Simulation summary

Calculations on HfZrGe2O8 (I-4, No. 82) with DFT-PBE yield a calculated band gap of 4.0 eV.
With DFT-PBEsol, we obtain for Cd2AsCl (R3m) a volume of 29 Å³ per atom.
With MACE-MPA-0 (machine-learned potential), we obtain for RuCoH3 (Cmcm, No. 63) an energy of formation of 0.2 eV per atom.
Calculations on CdAl2GeO6 (R3, No. 146) with DFT-PBE yield a calculated smallest direct gap of 2.597 eV.
Calculations on L21 NbFe2Al (biaxial ε∥ = +0.75%, (001) plane) with PET-OMat-S (machine-learned potential) (remark: without LO-TO splitting) yield a top optical phonon of 333 cm⁻¹.
Calculations on Pd5CoSi2Ge (Amm2) with PET-OMat-S (machine-learned potential) yield a bulk modulus of 159 GPa.
With MACE-MPA-0 (machine-learned potential), we obtain for GaB12C2 (R-3m, No. 166) (-2.4% strain applied along the [0001] axis) a volume of 8 Å³ per atom.
With DFT-PBE, we obtain for Y4Fe3B6 (R-3m, No. 166) a largest spin moment on one atom of 2.940 μB.
Calculations on HfW5N6 (P-31m, No. 162) with MACE-MPA-0 (machine-learned potential) yield a volume of 10 Å³ per atom.
Calculations on LaSc3N4 (Cmmm, No. 65) (ordered variant in P-1) with DFT-PBE yield a density of 5.139 g/cm³, a mean distance to the nearest neighbour of 2.320 Å, a lattice constant a of 6.733 Å, a lattice constant b of 9.488 Å and a lattice constant c of 3.336 Å.
With DFT-r2SCAN, we obtain for InGaAl2As2Sb2 (Pm, No. 6) (biaxial ε∥ = +1.2%, (001) plane) a lattice constant a of 7.465 Å, a lattice constant b of 4.309 Å, a lattice constant c of 7.376 Å, a density of 4.693 g/cm³, a mean distance to the nearest neighbour of 2.572 Å and a shortest distance from Al to its first shell of neighbours of 2.492 Å.
With PET-OMat-S (machine-learned potential), we obtain for K2ZrMoO6 (P4/mmm, No. 123) (pressurized to 8 GPa) a volume of 13 Å³ per atom.
Calculations on TiTaAl6 (Cmmm) with DFT-PBEsol yield an energy of formation of -0.4 eV per atom.
With LAK, we obtain for PbSi3Ge4 (Amm2, No. 38) an energy of formation of 0.2 eV per atom.
With DFT (LDA), we obtain for Fe3TlTe3 (P6_3/m, No. 176) (+2% strain applied along the [0001] axis) a calculated band gap of 0.0 eV.
With HSEsol, we obtain for HfVO4 (Pmc2_1, No. 26) a net moment of 0.2 μB per atom.
With DFT-r2SCAN, we obtain for PtAl3 (R-3m, No. 166) an energy of formation of -0.4 eV per atom.
Calculations on BaPt5 (P6/mmm, No. 191) (biaxial ε∥ = +1.5%, (0001) plane) with DFT-r2SCAN yield a volume of 20 Å³ per atom.
Calculations on Pt2NiIn (C2/m) with PET-OMat-S (machine-learned potential) yield a volume of 16 Å³ per atom.
Calculations on CdZn4S4Se (R3m) (+0.75% biaxial strain in the (0001) plane) with DFT-PBE yield a hole mass (harmonic mean over directions) of 0.342 m_e.
Calculations on V2O5 (I4/mmm, No. 139) (pressurized to 1.5 GPa) with PET-MAD-S 1.6 (machine-learned potential) yield a volume of 15 Å³ per atom. When V2O5 (Pmmn) at ambient pressure is measured, the volume is 12.80 Å³/atom (292 K, diffraction).
Calculations on PtPd3SiGe3 (Pm, No. 6) (biaxial ε∥ = -1%, (001) plane) with PET-MAD-S 1.6 (machine-learned potential) yield a volume of 16 Å³ per atom.
With DFT-r2SCAN, we obtain for a two-dimensional structure of MoTe2 an electron affinity of 3.9 eV.
Calculations on ZrSnSe4 (Cmmm, No. 65) with PET-OMat-S (machine-learned potential) yield an energy of formation of -0.7 eV per atom.
Calculations on RbLiTa2O6 (Fm-3m) (at 2.5 GPa) with DFT-PBEsol yield a lattice constant a of 7.933 Å, a density of 7.321 g/cm³, a mean distance to the nearest neighbour of 2.148 Å, a shortest distance from Li to its first shell of neighbours of 2.805 Å, a longest distance from Li to its first shell of neighbours of 2.805 Å and a change in volume of -1.176 %.
Calculations on Ag3Sn (Fm-3m) with DFT (LDA) yield an energy of formation of 0.0 eV per atom. Experiment gives Ag3Sn (Pmmn) a formation enthalpy of -16.8 kJ/mol (298 K).
With DFT (LDA), we obtain for Li5AlN2Te (P4/mmm, No. 123) a calculated smallest direct gap of 0.502 eV.
Calculations on marcasite-type OsP2 (Pnnm) (+1.6% uniaxial strain along [010]) with DFT-PBE yield a volume of 15 Å³ per atom. Measurements on unstrained OsP2 (Pnnm) find a volume of 14.64 Å³/atom (diffraction).
Calculations on a two-dimensional structure of SbBiSeTe2 with DFT-PBEsol (remark: doubtful) yield an electron affinity of 4.5 eV.
Calculations on In (Im-3m) with DFT-PBE yield a density of states at the Fermi level of 0.506 states/eV per atom.
With DFT-PBE, we obtain for LiTaO3 (C2/c, No. 15) (biaxial ε∥ = -1%, (100) plane) a lattice constant a of 5.648 Å, a lattice constant b of 8.784 Å, a lattice constant c of 9.883 Å, a density of 6.403 g/cm³, a mean distance to the nearest neighbour of 1.969 Å and a shortest distance from Li to its first shell of neighbours of 1.990 Å. As measured, unstrained LiTaO3 (trigonal, R3c) has a density of 7.45 g/cm³ (single crystal, 298 K).
Calculations on Cd2STe (C2/m) with DFT-PBEsol (remark: doubtful) yield a density of states within about 0.4 eV of the Fermi level of 0.204 states/eV per atom.